Calculations on zinc-blende SnC(1 1 0) (H-passivated thin film, t = 3.6 Å) with WC yield a valence band maximum below the vacuum level of 4.98 eV.

With r²SCAN, we obtain for a film with its surfaces parallel to the (100) planes of BaHCl (film thickness ~9 Å) a valence band maximum below the vacuum level of 5.02 eV.

Calculations on the (10-10) surface of In5GaP6 (P31m) (18.7 Å film) with PW91 yield a valence band maximum below the vacuum level of 5.16 eV.

Calculations on a free-standing 2D crystal of ordered InSe0.5S0.5 (P-3m1, trigonal) (thickness 1 layer) with HSE06 (remark: doubtful) yield a valence band maximum below the vacuum level of 6.86 eV.

Calculations on the (100) surface of Na4MgTe2Cl2 (I4/mmm) (8.8 Å film) with HSEsol yield a valence band maximum below the vacuum level of 4.81 eV.

Calculations on Sr2ZnWO6(0 1 0) (P21/c, monoclinic) (t_film = 5.7 Å) with GGA-PBEsol yield a valence band maximum below the vacuum level of 4.85 eV.

With HSE06@PBE, we obtain for zinc-blende GaP(1 1 0) (t_film = 3.9 Å) a valence band maximum below the vacuum level of 6.08 eV. Experimentally, it has an ionisation energy of 6.01 eV ((110) face).

Calculations on SiO2(1 0 0) (Pna21, orthorhombic) (t_film = 12.7 Å) with LDA yield a valence band maximum below the vacuum level of 7.24 eV. When SiO2 (amorphous) is measured, the ionisation energy is 9.4 eV.

Calculations on the (11-20) surface of CdGeO3 (R-3c) (5.3 Å film) with LDA yield a valence band maximum below the vacuum level of 6.50 eV.

Calculations on the (11-20) surface of CaCd2As2 (P-3m1) (4.5 Å film) with PW91 yield a valence band maximum below the vacuum level of 4.75 eV.

Calculations on GdVO4(1 1 0) (I41/amd, tetragonal) (t_film = 5.1 Å) with LAK yield a valence band maximum below the vacuum level of 7.81 eV.

With GGA-PBEsol, we obtain for Sc2InN3(10-10) (P-3m1, trigonal) (t_film = 8.4 Å) a valence band maximum below the vacuum level of 3.72 eV.

With PBE+D3(BJ), we obtain for a free-standing 2D crystal of InGaSeTe (R3m, rhombohedral) (3-layer slab) (remark: doubtful) a valence band maximum below the vacuum level of 5.51 eV.

Calculations on InAl2PAs2(1 0 0) (I-4m2, tetragonal) (t_film = 6.1 Å) with revTPSS yield a valence band maximum below the vacuum level of 5.15 eV.

With PBE0@PBE, we obtain for rock-salt PbSe(0 0 1) (Fm-3m, cubic) (t_film = 9.3 Å) a valence band maximum below the vacuum level of 5.11 eV.

With GGA-PBEsol, we obtain for CSi7(0 1 0) (Cm, monoclinic) (t_film = 3.6 Å) a valence band maximum below the vacuum level of 5.11 eV.

With PBE+D3(BJ), we obtain for In2GaSb2As(0 1 0) (Cm, monoclinic) (t_film = 4.5 Å) a valence band maximum below the vacuum level of 4.83 eV.

Calculations on a free-standing 2D crystal of ordered GaTe0.5Se0.5 (P3m1, trigonal) (thickness 1 layer) with HSE06@PBE (remark: doubtful) yield a valence band maximum below the vacuum level of 5.79 eV.

With PBE0, we obtain for In2CS(11-20) (R3m, rhombohedral) (t_film = 11.5 Å) a valence band maximum below the vacuum level of 5.44 eV.

Calculations on a free-standing 2D crystal of ZrS2 with PW91 yield a valence band maximum below the vacuum level of 6.42 eV.

Calculations on a free-standing 2D crystal of GeBiSbTe4 (R3m, rhombohedral) (2-layer slab) with rev-vdW-DF2 (remark: doubtful) yield a valence band maximum below the vacuum level of 4.93 eV.

Calculations on Li2AgAlN2(1 0 0) (Pmn21, orthorhombic) (t_film = 6.4 Å) with LDA (remark: doubtful: the cells may differ in a second way, such as a distortion that only some of them made, so their differences needn't come from the stated change) yield a valence band maximum below the vacuum level of 3.17 eV.

Calculations on the (001) surface of scheelite SrWO4 (I41/a) (8.9 Å film) with WC yield a valence band maximum below the vacuum level of 6.94 eV.

Calculations on Cd3S2Se(11-20) (P3m1, trigonal) (t_film = 4.3 Å) with GGA-PBE yield a valence band maximum below the vacuum level of 5.91 eV.

With PBEsol+D3, we obtain for a sheet of In2Ga2SeS3 (remark: doubtful) a valence band maximum below the vacuum level of 6.19 eV.

Calculations on Ga3AsSb2(11-20) (P3m1, trigonal) (t_film = 8.5 Å) with GGA-PBE yield a valence band maximum below the vacuum level of 4.54 eV.

With PBE+D3(BJ), we obtain for a free-standing 2D crystal of AlOF (Pmmn, orthorhombic) (2-layer slab) a valence band maximum below the vacuum level of 7.93 eV.

With vdW-DF-cx, we obtain for a free-standing 2D crystal of MoSSe (P-3m1, trigonal) (thickness 1 layer) (remark: doubtful) a valence band maximum below the vacuum level of 6.05 eV.

With HSE03, we obtain for the (010) surface of Y2Hf2O7 (C2/m) (9.4 Å film) a valence band maximum below the vacuum level of 6.62 eV.

With PBE+U, we obtain for a (100) film of MnCoF4 (about 10 Å thick ({110} on the underlying tetragonal axes)) (remark: not the ground state) a valence band maximum below the vacuum level of 5.41 eV.

Calculations on rock-salt BaS(1 1 0) (Fm-3m, cubic) (t_film = 13.7 Å) with r²SCAN yield a valence band maximum below the vacuum level of 3.99 eV. Experiment gives BaS (cubic, Fm-3m) an ionisation energy of 4.9 eV (298 K, photoelectric threshold).

With LDA, we obtain for trirutile MgTa2O6(0 0 1) (t_film = 9.2 Å) a valence band maximum below the vacuum level of 7.87 eV.